{"compound": "Ga2AlNP2", "space_group": "Imm2", "system": "at 10 GPa", "method": "DFT-PBE", "remark": "without LO-TO splitting", "highest Γ-point phonon frequency [cm⁻¹]": 599}
{"compound": "zinc-blende AlSb", "method": "DFT-PBE", "remark": "without LO-TO splitting", "highest Γ-point phonon frequency [cm⁻¹]": 305, "observed": "highest zone-centre phonon 319 cm⁻¹ (infrared reststrahlen reflectivity)"}
{"compound": "LiCsO", "space_group": "Cmcm, No. 63", "method": "MACE-MPA-0 (machine-learned potential)", "remark": "doubtful: it relaxed to a cell whose proportions differ from the given one's by over 8%; without LO-TO splitting", "highest Γ-point phonon frequency [cm⁻¹]": 845}
{"compound": "ordered Cd0.25Zn0.75O", "space_group": "P3m1, No. 156", "method": "DFT (LDA)", "remark": "without LO-TO splitting", "highest Γ-point phonon frequency [cm⁻¹]": 597}
{"compound": "WTeS6", "space_group": "P4/mmm", "method": "PET-MAD-S 1.6 (machine-learned potential)", "remark": "without LO-TO splitting", "highest Γ-point phonon frequency [cm⁻¹]": 410}
{"compound": "YSc3GaN5", "space_group": "R3m", "method": "MACE-MPA-0+D3(BJ) (machine-learned potential)", "remark": "without LO-TO splitting", "highest Γ-point phonon frequency [cm⁻¹]": 630}
{"compound": "Li4PbSe2I2", "space_group": "P4/mmm", "system": "+3.6% uniaxial strain along [100], other dimensions held", "method": "DFT-PBE", "remark": "without LO-TO splitting", "highest Γ-point phonon frequency [cm⁻¹]": 397}
{"compound": "AlBSb2", "system": "free-standing 2D crystal", "method": "PET-OMat-S (machine-learned potential)", "remark": "without LO-TO splitting", "highest Γ-point phonon frequency [cm⁻¹]": 643}
{"compound": "Al2GaPAs2", "space_group": "I-4m2, No. 119", "method": "PET-OMAD-S (machine-learned potential)", "remark": "without LO-TO splitting", "highest Γ-point phonon frequency [cm⁻¹]": 410}
{"compound": "beta-SiC", "system": "under biaxial strain of +1.5% in the (110) plane", "method": "DFT-PBEsol", "remark": "without LO-TO splitting", "highest Γ-point phonon frequency [cm⁻¹]": 774, "observed": "unstrained SiC (3C (zinc blende), F-43m): highest zone-centre phonon 797.5 cm⁻¹ (292 K, FTIR reflectance)"}
{"compound": "ordered In1.5Al0.5O3", "space_group": "R3, No. 146", "method": "SevenNet-0 (machine-learned potential)", "remark": "without LO-TO splitting", "highest Γ-point phonon frequency [cm⁻¹]": 597}
{"compound": "hcp Fe", "method": "PET-MAD-S 1.6 (machine-learned potential)", "remark": "without LO-TO splitting", "highest Γ-point phonon frequency [cm⁻¹]": 300}
{"compound": "ordered Hg0.5Zn0.5Se0.5Te0.5", "space_group": "R3m, No. 160", "system": "-1% [0001] uniaxial strain", "method": "DFT-PBE", "remark": "without LO-TO splitting", "highest Γ-point phonon frequency [cm⁻¹]": 197}
{"compound": "GaAlP2", "space_group": "P3m1", "system": "-0.8% uniaxial strain along [0001]", "method": "GFN1-xTB (tight binding)", "remark": "without LO-TO splitting", "highest Γ-point phonon frequency [cm⁻¹]": 370}
{"compound": "SnZrPb2O6", "space_group": "Pmm2, No. 25", "method": "SevenNet-0 (machine-learned potential)", "remark": "without LO-TO splitting", "highest Γ-point phonon frequency [cm⁻¹]": 721}
{"compound": "Co3IrGeSi3", "space_group": "R3, No. 146", "system": "at 10 GPa", "method": "SevenNet-l3i5 (machine-learned potential)", "remark": "without LO-TO splitting", "highest Γ-point phonon frequency [cm⁻¹]": 424}
{"compound": "MoSeTe", "system": "free-standing 2D crystal", "method": "DFT-PBEsol", "remark": "without LO-TO splitting", "highest Γ-point phonon frequency [cm⁻¹]": 321}
{"compound": "Ga5CoY", "space_group": "P4/mmm, No. 123", "system": "at 6 GPa", "method": "DFT-r2SCAN", "remark": "without LO-TO splitting", "highest Γ-point phonon frequency [cm⁻¹]": 286}
{"compound": "Ga2CaP2", "space_group": "P6_3/mmc, No. 194", "system": "at 1 GPa", "method": "DFT (LDA)", "remark": "without LO-TO splitting", "highest Γ-point phonon frequency [cm⁻¹]": 334}
{"compound": "SbAs", "space_group": "R3m, No. 160", "system": "+1.5% shear deformation between [11-20] and [0001]", "method": "DFT-PBEsol", "remark": "without LO-TO splitting", "highest Γ-point phonon frequency [cm⁻¹]": 170}
{"compound": "In2PAs", "space_group": "P-4m2", "method": "DFT-r2SCAN", "remark": "without LO-TO splitting", "highest Γ-point phonon frequency [cm⁻¹]": 298}
{"compound": "AlRuZrMg", "space_group": "F-43m, No. 216", "method": "SevenNet-l3i5 (machine-learned potential)", "remark": "without LO-TO splitting", "highest Γ-point phonon frequency [cm⁻¹]": 315}
{"compound": "wurtzite GaP", "system": "under biaxial strain of -0.75% in the (0001) plane", "method": "DFT-PBE", "remark": "without LO-TO splitting", "highest Γ-point phonon frequency [cm⁻¹]": 357, "observed": "unstrained GaP (F-43m): highest zone-centre phonon 364.2 cm⁻¹ (far-infrared ellipsometry)"}
{"compound": "Al6PAs2Sb3", "space_group": "P3m1, No. 156", "method": "DFT-PBEsol", "remark": "without LO-TO splitting", "highest Γ-point phonon frequency [cm⁻¹]": 420}
{"compound": "C", "space_group": "R-3m, No. 166", "system": "under biaxial strain of +1.6% in the (0001) plane", "method": "rev-vdW-DF2", "remark": "without LO-TO splitting", "highest Γ-point phonon frequency [cm⁻¹]": 1470, "observed": "unstrained C (diamond, Fd-3m): highest zone-centre phonon 1332 cm⁻¹ (single crystal, Raman)"}
{"compound": "PbBaPBr", "space_group": "Pmm2, No. 25", "method": "DFT-r2SCAN", "remark": "without LO-TO splitting", "highest Γ-point phonon frequency [cm⁻¹]": 269}
{"compound": "GeSi11", "space_group": "P3m1", "method": "DFT-PBEsol", "remark": "without LO-TO splitting", "highest Γ-point phonon frequency [cm⁻¹]": 504}
{"compound": "ordered GaP0.5As0.5", "space_group": "R3m, No. 160", "system": "lattice fixed to that of In2PAs", "method": "DFT-PBEsol", "remark": "without LO-TO splitting", "highest Γ-point phonon frequency [cm⁻¹]": 264}
{"compound": "Mg2YbSb2", "space_group": "P-3m1, No. 164", "system": "under biaxial strain of +0.75% in the (0001) plane", "method": "PET-OMat-S (machine-learned potential)", "remark": "doubtful: it relaxed to a cell whose proportions differ from the given one's by over 8%; without LO-TO splitting", "highest Γ-point phonon frequency [cm⁻¹]": 217}
{"compound": "CuBr", "space_group": "Pa-3", "system": "at 2 GPa", "method": "DFT-PBE", "remark": "without LO-TO splitting", "highest Γ-point phonon frequency [cm⁻¹]": 194, "observed": "CuBr (F-43m) at ambient pressure: highest zone-centre phonon 138 cm⁻¹ (single crystal, 80 K, Raman)"}
{"compound": "GeBi2S2Te2", "system": "sheet, +3.2% uniaxial strain in its plane, at right angles to a shortest lattice vector, other dimensions held", "method": "PET-OMat-S (machine-learned potential)", "remark": "without LO-TO splitting", "highest Γ-point phonon frequency [cm⁻¹]": 209}
{"compound": "NiPtMn2", "space_group": "Pmmm, No. 47", "method": "RPBE", "remark": "doubtful; without LO-TO splitting", "highest Γ-point phonon frequency [cm⁻¹]": 268}